crystal; space group; case; method; remark; result; expt.
ZrNb5In2; P-4m2; -; r²SCAN+rVV10; -; average volume per atom 19.1 Å³ per atom; -
Sr3As4; Fdd2; temperature: 600, bands: hse06, carriers: electrons, doping: 19; AMSET without the carriers' screening of phonons (r²SCAN's bands fitted to HSE06's, with spin-orbit coupling); -; "μ_e (AMSET, 600 K) 19 cm2/V·s; μ_e (AMSET, 600 K, second-best axis) 19 cm2/V·s; ratio of POP to total scattering rate for electrons in the pristine crystal at T = 600 K 97 %; Fröhlich scattering rate for electrons in the pristine material at 600 K 157.5 per ps; AMSET-calculated mobility at 600 K for an electron concentration of 10¹⁹ cm⁻³ 17 cm2/V·s; AMSET n-type conductivity at 600 K for n = 10¹⁹ cm⁻³ 26 S/cm"; -
vanadium iron silicide V6FeSi; Pm-3; -; r2SCAN; -; compression modulus 192 GPa; -
sodium lead bismuth telluride NaPbBiTe3; Imm2; -; r2SCAN; -; "mass density 6.79 g/cm3; energy relative to the most stable decomposition products 19 meV atom⁻¹; cohesive energy (E_coh) 2.75 eV/atom"; -
β-KSiH3; -; -; r2SCAN; -; ΔH_f -0.19 eV/atom; -
intermetallic PrAu2Al3; P6/mmm; -; r2SCAN; -; r2SCAN resistivity of a square wire of width 8 nm at 300 K 29.7 μΩ-cm; -
RbReO4; F-43m; -; PBE0; -; ΔH_f -1.76 eV/atom; RbReO4 (I41/a): formation enthalpy = -1102.9 kJ/mol (298 K)
TiGe3; Pm-3m; start: r²SCAN; G0W0@r²SCAN; -; "excited-electron lifetime at 2 eV from one-shot GW 1.9 fs; electron λ_inel (2 eV, G₀W₀) 1.3 nm; inelastic lifetime τ of 2 eV holes in the G0W0 approximation 7.6 fs; inelastic scattering length of holes at 2 eV in the G0W0 approximation 7.4 nm; electron λ_inel (5 eV, G₀W₀) 1.2 nm"; -
NiAs-type ScTe; -; -; PBEsol; -; ΔH_f -1.23 eV/atom; -
calcium rhodium antimonide CaRh2Sb2; P4/nmm; -; r2SCAN; the magnetic order is undecided; magnetic moment 0.00 Bohr magnetons per atom; -
LiYGe2Se4; Cm; -; r2SCAN; -; "mass density 4.91 g/cm3; energy relative to the most stable decomposition products 46 meV atom⁻¹; cohesive energy (E_coh) 4.00 eV/atom"; -
Si7P8; C2/m; -; HSE06; -; ΔH_f -0.14 eV/atom; -
Mo2Si; I4/mcm; spin-orbit: if heavy; linear response in r²SCAN; -; electron-phonon coupling constant 0.67; -
Na3Li3Lu4O9; P21/m; -; HSE06, of the electrons alone, at long wavelengths; -; "n 1.786; birefringence 0.164"; -
alpha-MoO3; Pnma; -; r²SCAN+D4; -; highest principal lattice thermal conductivity (LTC) at 300 K from an r2SCAN phonon BTE calculation 11.30 W/(m·K); -
Ba2SrOs3Ir3B6; I-4m2; -; r2SCAN; -; "mass density 9.84 g/cm3; energy relative to the most stable decomposition products 25 meV atom⁻¹; cohesive energy (E_coh) 6.37 eV/atom; N(E_F) 0.48 per eV per atom"; -
rhombohedral As2Te3; -; -; r²SCAN+rVV10; -; average volume per atom 28.4 Å³ per atom; As2Te3 (C2/m): volume = 28.47 Å³/atom (diffraction)
rubidium bismuth molybdenum oxide RbBiMo2O8; P-3m1; (0001) face; r2SCAN; may be polar; γ_surf 0.60 J/m2; -
Al4GeSe3S(100) surface; P1; -; r²SCAN+rVV10; -; γ_surf 0.65 J/m2; -
Bi2MnTiO6; P21; (001) surface; r2SCAN; -; γ_surf 0.70 J/m2; -
Be2SnGeP4; I-4; -; TASK; -; computed direct–fundamental bandgap difference (TASK) 0.33 eV; -
RuTa4Te4; Ibam; -; vdW-DF3-opt2; -; average volume per atom 26.4 Å³ per atom; -
WMnB2; Amm2; -; r2SCAN; -; "maximum on-site magnetic moment 2.60 Bohr magnetons; magnetic polarization J 0.00 T; Fermi-level spin polarization magnitude 0.00 %; energy by which FM order is favored over the best competing order -53 meV per magnetic atom"; -
YAl3(BO3)3(OH)3; R3; -; r²SCAN+rVV10; -; "mass density 3.60 g/cm3; cohesive energy (E_coh) 6.19 eV/atom"; -
aluminum antimonide AlSb; F-43m; carriers: electrons; full matrix elements in PBEsol, on HSE06's bands; -; electron mobility calculated with full electron–phonon matrix elements 350 cm2/V·s; -
Sc2AsSe; P4/mmm; -; r2SCAN; -; magnetic moment 0.00 Bohr magnetons per atom; -
niobium carbide Nb3C; Pmmn; (130) face; r2SCAN; -; γ_surf 2.60 J/m2; -
scandium vanadium carbide ScVC2; P6_3/mmc; -; r2SCAN; -; average volume per atom 10.6 Å³ per atom; -
titanium vanadium oxide Ti2V3O10; Pmn2_1; -; HSEsol; -; low-frequency dielectric constant 89.8; -
osmium beryllium silicide OsBeSi; Fdd2; -; r2SCAN; -; magnetic moment 0.00 Bohr magnetons per atom; -
nickel oxide Ni11O12; C2/m; -; r²SCAN+U; the magnetic order is undecided; magnetic moment 0.09 Bohr magnetons per atom; -
titanium oxide Ti3O4; Pnma; -; r2SCAN; -; average volume per atom 9.2 Å³ per atom; -